crystal, space group, system, functional, remark, result, experiment
intermetallic CaMgCo₄, F4̄3m, under uniaxial strain of -0.75% in the [001] direction, PBEsol+DMFT, -, largest lasting moment of a d shell in the paramagnet 0.690 μB; largest instantaneous moment of a d shell 1.516 μB; mass enhancement of the quasiparticles 2.379, -
In₂Si₂O₇, P2₁/m, under uniaxial strain of +0.75% in the [100] direction, r2SCAN, -, volume 11.8 Å³ per atom, "unstrained In2Si2O7 (C2/m): volume 11.89 Å³/atom (300 K, diffraction)"
U4ReOsAl6, P-3m1, +4.5% uniaxial strain along [0001], PBEsol+SOC, -, "density of states within about 0.4 eV of the Fermi level 1.721 states/eV per atom; largest spin moment on one atom 1.610 μB; largest orbital moment on one atom, in size 1.002 μB", -
intermetallic Y₃ZrRh₄, P4/mmm, (001) in-plane biaxial strain of -1%, PET-OMAD-S (machine-learned potential), -, volume 18.7 Å³ per atom, -
NbTa2Ge2Si4, Fmm2, -, r2SCAN, -, bulk modulus 176 GPa, -
Rb4Te3Se, Pm, -1.5% biaxial strain in the (001) plane, HSE06, -, volume 39.0 Å³ per atom, -
W2Re3S6Se4, Cm, at 2 GPa, r2SCAN+D3(BJ), -, volume 18.2 Å³ per atom, -
CsGeSbBr₆, P312, -, evGW0@PBEsol, -, calculated smallest direct gap 4.408 eV, -
Nb₃CAs, Cmcm, -, r2SCAN, -, calculated band gap 0.00 eV, -
beta-Lu₂Si₂O₇, -, -, HSE06, -, calculated smallest direct gap 6.493 eV, "optical gap 7.15 eV (10 K, exciton peak in synchrotron VUV luminescence excitation)"
lead mercury sulfide Pb₃HgS₄, P4/mmm, -, PET-MAD-S 1.6 (machine-learned potential), -, bulk modulus 58 GPa, -
sodium oxide NaO, Cmce, -, HSE06, -, volume 13.0 Å³ per atom, NaO (P-62m): volume 12.48 Å³/atom (diffraction)
intermetallic Ti₃Fe₂Pd, P4/mmm, (001) in-plane biaxial strain of +3%, r2SCAN, doubtful, energy relative to the unstrained cell 17.98 meV/atom, -
intermetallic NiZn₁₃, C2/m, -, PBEsol, without LO-TO splitting, highest zone-center phonon frequency 252 cm⁻¹, -
GaAl3BAs5, R3m, R3m order with 7% unlike pairs, PET-MAD-S 1.6+D3(BJ) (machine-learned potential), -, energy relative to the R3m order with 14% unlike pairs 6.569 meV/atom, -
intermetallic Pd₃Sn₇, Im3̄m, -, PET-OMat-S (machine-learned potential), -, longitudinal speed of sound in a polycrystal 3.188 km/s; transverse speed of sound in a polycrystal 1.039 km/s; elastic Debye temperature 123.3 K, -
Mg2SnS4, Fd-3m, -, r2SCAN, -, volume 21.1 Å³ per atom, -
calcium aluminum telluride CaAl₂Te₄, I422, (110) in-plane biaxial strain of +3%, PBEsol, -, volume 31.5 Å³ per atom, -
magnesium mercury zinc telluride Mg₃HgZnTe₅, R3m, -, vdW-DF-C09, -, calculated smallest direct gap 0.894 eV, -
LiAlSe2, Cm, -, HSE06, -, volume 23.1 Å³ per atom, -
Ga₂Al₂PSb₃, C2, at the lattice parameters of Ga₂Al₂AsSb₃, MACE-MPA-0 (machine-learned potential), -, shear modulus (Hill average) 28.13 GPa; Young's modulus (Hill average) 70.11 GPa; Poisson's ratio (Hill average) 0.246; longitudinal speed of sound in a polycrystal 4.383 km/s; transverse speed of sound in a polycrystal 2.543 km/s; elastic Debye temperature 276.2 K, -
intermetallic RhSn₂, I4/mcm, (110) in-plane biaxial strain of +2%, BLYP, -, density of states within about 0.2 eV of the Fermi level 0.434 states/eV per atom, -
intermetallic Hf₅CoZn₄, P4/mmm, -, PBEsol, -, bulk modulus 135 GPa, -
intermetallic Hf₂Rh₂Zn, Immm, -, PBEsol, -, refractive index at 193 nm 1.415; extinction coefficient at 193 nm 2.275, -
VPO5, P4/nmm, started as P4/n, HSE06, doubtful: it relaxed to a cell whose proportions differ from the given one's by over 8%, elastic constant C33 9.77 GPa; elastic constant C44 6.50 GPa; energy relative to the P4/nmm structure -0.02 meV/atom; Poisson's ratio (Hill average) 0.249; longitudinal speed of sound in a polycrystal 5.267 km/s; transverse speed of sound in a polycrystal 3.043 km/s, -
RhSn, R-3m, -, r2SCAN, -, density 10.29 g/cm³; mean distance to the nearest neighbour 2.723 Å; lattice constant a 3.223 Å; lattice constant c 11.93 Å; shortest distance from Rh to another atom 2.723 Å, -
zirconium vanadium telluride ZrV₂Te₄, Cm, -, r2SCAN, -, mean distance from the Te site to its first shell of neighbours 2.872 Å, -
barium niobium sulfide BaNbS₃, Pm3̄m, (001) in-plane biaxial strain of +1%, PBEsol, -, "density of states within about 0.2 eV of the Fermi level 0.284 states/eV per atom; energy relative to the unstrained cell 2.316 meV/atom; mean in-plane stress, positive in tension 1.746 GPa", -
BaSbTe₂F, P2₁/c, -, GW (G₀W₀@r2SCAN), -, calculated smallest direct gap 1.091 eV, -
yttrium copper oxide YCuO₃, R3̄c, -, PBEsol, -, volume 10.5 Å³ per atom, -
La3Cu, Pnma, -, r2SCAN, -, volume 31.5 Å³ per atom, -
calcium nickel tin carbide Ca₂Ni₆SnC, R3̄m, (0001) in-plane biaxial strain of +2.4%, r2SCAN, -, strain normal to the (0001) plane -2.400 %, -